Simulation summary

- Mg2Cu6P5 (space group I4/mmm): r²SCAN density of states at the Fermi level 0.23 per eV per atom
- Pr2SiO4(CN2) (space group #2): r²SCAN shear elastic modulus 47.4 GPa, modulus of elasticity 123 GPa, Poisson's ratio (μ) 0.30, ρ 5.04 g/cm^3, bulk modulus B 87.4 GPa, universal elastic anisotropy index 2.0
- TiCuZn (space group #187): r²SCAN density of states at the Fermi level 0.59 per eV per atom
- EuZnSbF (space group P4/nmm): r²SCAN electric field gradient Vzz at F -0.53 ×10²¹ V/m², η of the EFG at F 0.03
- K2Rh2USe6 (space group #12): r²SCAN+rVV10 ⟨V_Bader⟩(K) 22.1 Å³, ⟨V_Bader⟩(Rh) 15.6 Å³, ⟨V_Bader⟩(U) 20.3 Å³, ⟨V_Bader⟩(Se) 30.6 Å³
- Ba2SnAsP (space group #11): r²SCAN+rVV10 hole effective mass mh* at 23° to the [101] axis 0.52 mₑ, b-axis hole effective mass 1.2 mₑ, hole effective mass mh* at 17° to the [10−1] axis 1.9 mₑ
- TlMnSn2Cl8 (space group #2): r²SCAN+U+rVV10 saturation magnetisation μ_0M_s 0.15 T
- Ca3Zn2Bi4 (space group #12): r²SCAN+rVV10 density of states at the Fermi level 0.23 per eV per atom
- Au2SnSb (space group #47): r²SCAN N(EF) including spin-orbit coupling 0.45 per eV per atom
- Ti2TaPd (space group P4/mmm): r²SCAN real part of the dielectric function at 633 nm -7.9, imaginary permittivity ε″ at 633 nm 21
- Cs2AgGaCl6 (space group #225): r²SCAN+SOC spin-splitting energy ΔE (VB) 0.00 meV, VB spin-splitting coefficient α 0.00 eV Å, conduction-band spin splitting 0.00 meV, spin-splitting parameter α of the conduction band 0.00 eV Å
- Lu2Ti2O5Se2 (space group #139): r²SCAN+SOC spin-splitting energy ΔE (VB) 0.00 meV, VB spin-splitting coefficient α 0.00 eV Å, conduction-band spin splitting 0.00 meV, spin-splitting parameter α of the conduction band 0.00 eV Å
- IrCu2 (space group #12): r²SCAN smallest copper–copper separation d_min 2.48 Å, smallest iridium–iridium separation d_min 2.55 Å
- C22H20N2O3 (space group P1): r²SCAN+rVV10 volume 9.3 A^3/atom [expt.: volume 9.76 Å³/atom (150 K, diffraction)]
- Sr2Al2Ge2P (space group #12): r²SCAN volume 24.3 A^3/atom
- C16H13NO (space group P-1): r²SCAN+SOC spin-splitting energy ΔE (VB) 0.00 meV, VB spin-splitting coefficient α 0.00 eV Å, conduction-band spin splitting 0.00 meV, spin-splitting parameter α of the conduction band 0.00 eV Å
- K2In2RuO6 (space group #12): r²SCAN shifted to the HSE06 gap n (λ = 589 nm, E at 32° to a) 4.39, refractive index along c* at a wavelength of 589 nm 1.86, refractive index at 589 nm for light polarized at 32° to b 3.43
- Sc2TaCo5B2 (space group #127): r²SCAN ⟨V_Bader⟩(Sc) 9.6 Å³, ⟨V_Bader⟩(Ta) 14.4 Å³, ⟨V_Bader⟩(Co) 13.2 Å³, ⟨V_Bader⟩(B) 8.8 Å³
- Rb3Np3SnS8 (space group #166): r²SCAN+rVV10 centroid of the occupied Sn 5s PDOS (E_VBM = 0) -6.35 eV, Sn 5p PDOS per atom integrated over occupied states 1.8, S 3p PDOS per atom integrated over occupied states 4.7, centroid of the occupied S 3p PDOS (E_VBM = 0) -2.93 eV
- Ta2V3Mo (space group #166): r²SCAN V quadrupolar coupling magnitude 2.29 MHz, highest NQR transition frequency for V 0.482 MHz, electric field gradient Vzz at Mo 15.9 ×10²¹ V/m², η of the EFG at Mo 0.00, Mo quadrupolar coupling magnitude 8.44 MHz, highest NQR transition frequency for Mo 2.53 MHz
- TiV4Fe5 (space group P4/mmm): r²SCAN local magnetic moment on Ti -0.80 μ_B
- ScMgAl (space group P63/mmc): r²SCAN Sc 3d PDOS per atom integrated over occupied states 2.1, occupied Sc 3d band center relative to the Fermi level -1.47 eV, Al 3p PDOS per atom integrated over occupied states 3.0, occupied Al 3p band center relative to the Fermi level -2.09 eV
- KBe2MoF8 (space group #148): r²SCAN+U ⟨V_Bader⟩(K) 20.1 Å³, ⟨V_Bader⟩(Be) 1.3 Å³, ⟨V_Bader⟩(Mo) 12.6 Å³, ⟨V_Bader⟩(F) 15.0 Å³
- ScZrAl2 (space group Pmmm): r²SCAN volume 19.3 A^3/atom
- MnAl2Sb2(PO4)6 (space group #148): r²SCAN+U energy above hull (E_hull) 0.0 meV atom⁻¹, ρ 3.61 g/cm^3, formation enthalpy with spin-orbit coupling -2.466 eV atom⁻¹
- Sc3Pt2Au3 (space group #189): r²SCAN Sc 3d PDOS per atom integrated over occupied states 1.8, occupied Sc 3d band center relative to the Fermi level -2.86 eV, Pt 5d PDOS per atom integrated over occupied states 9.0, occupied Pt 5d band center relative to the Fermi level -3.73 eV, Au 5d PDOS per atom integrated over occupied states 9.7, occupied Au 5d band center relative to the Fermi level -4.77 eV
- CaUSi2O7 (space group #5): r²SCAN+U electron effective mass me* along the b direction 6.1 mₑ, electron effective mass along a direction 24° from the reciprocal axis c* 6.8 mₑ, electron m* at 7° relative to [10−1] 31 mₑ
- Sc2RhAl (space group #123): r²SCAN shear elastic modulus 39.6 GPa, modulus of elasticity 106 GPa, Poisson's ratio (μ) 0.33, ρ 5.08 g/cm^3, bulk modulus B 104 GPa, universal elastic anisotropy index 3.0
- SrLaMg4Pt2 (space group #38): r²SCAN Sr 4d partial density of states at the Fermi level per eV per Sr atom 0.75, La 5d partial density of states at the Fermi level per eV per La atom 1.19, La 4f partial density of states at the Fermi level per eV per La atom 0.16, Pt 5d partial density of states at the Fermi level per eV per Pt atom 0.16
- VO2 (vanadium dioxide) (space group #1): HSE computed energy gap 1.82 eV [expt.: VO2 (monoclinic M1, P21/c): band gap 0.7 eV (approximate, insulating phase below 68 C)]
- C15H11BrO3S (space group #2): r²SCAN+rVV10 ΔE(VB1–VB2) 0.02 eV
- NaAgSnCl6 (space group P-31c): r²SCAN+rVV10 average electron effective mass 0.58 mₑ